First-principles data

Experimentally, unstrained ScN (Fm-3m) has a volume of 11.39 Å³/atom (diffraction). When scandium nitride (ScN) (space group Fm3̄m) (-1% uniaxial strain parallel to [111]) is calculated with DFT (PBEsol), the V/N is 11.1 Å^3/atom. When gallium aluminum antimonide (GaAl₂Sb₃) (space group P3m1) is calculated with DFT (PBEsol), the V/N is 29.1 Å^3/atom. When molybdenum titanium nitride (MoTiN₂) (space group P6̄m2) is calculated with DFT (PBEsol), the V/N is 9.5 Å^3/atom. In the lab, Pt3Pb (Pm-3m) shows a volume of 16.71 Å³/atom (diffraction). We ran DFT (PBE) on L12 Pt₃Pb (space group Pm3̄m) and found that its V/N is 17.9 Å^3/atom. In the lab, VN (Fm-3m) shows a volume of 8.77 Å³/atom (diffraction). We ran DFT (PBE) on vanadium nitride (VN) (space group P6₃mc) and found that its V/N is 10.8 Å^3/atom. We ran DFT-LDA on Ge1 Pt4 Si3 (space group Pm) and found that its V/N is 15.1 Å^3/atom. When barium ruthenium niobium oxide (Ba₂RuNbO₆) (space group P4/mmm) is calculated with DFT (PBEsol), the V/N is 13.1 Å^3/atom. When indium gallium nitride (InGa₂N₃) (space group Cm) ((001)-plane biaxial strain: -1%) is calculated with GFN1-xTB (tight binding), the V/N is 14.1 Å^3/atom. We ran DFT (PBE) on mercury antimonide (Hg₃Sb₂) (space group Pn3̄m) and found that its V/N is 32.3 Å^3/atom. Measurements on Ta (Im-3m) find a volume of 18.01 Å³/atom (diffraction). We ran DFT-LDA on body-centered cubic tantalum and found that its V/N is 17.3 Å^3/atom. We ran DFT-LDA on SnMoO5 (space group Amm2) (at 15 GPa) and found that its V/N is 12.6 Å^3/atom. When LiRh3 (space group Imm2) (+0.8% biaxial strain in the (100) plane) is calculated with DFT (PBE), the V/N is 13.7 Å^3/atom. Experimentally, SiC (F-43m) has a volume of 10.35 Å³/atom (diffraction). We ran optB86b-vdW on 3C-SiC (space group F-43m) and found that its V/N is 10.5 Å^3/atom. When SnCuS2 (space group P4mm) (at 2 GPa) is calculated with rVV10, the V/N is 21.4 Å^3/atom. When AuIn intermetallic (space group Cm) is calculated with r2SCAN meta-GGA, the V/N is 21.5 Å^3/atom. We ran MACE-MPA-0 (machine-learned potential) on strontium cobalt vanadium oxide (Sr₂CoVO₆) (space group P4/mmm) (4 GPa) and found that its V/N is 11.5 Å^3/atom.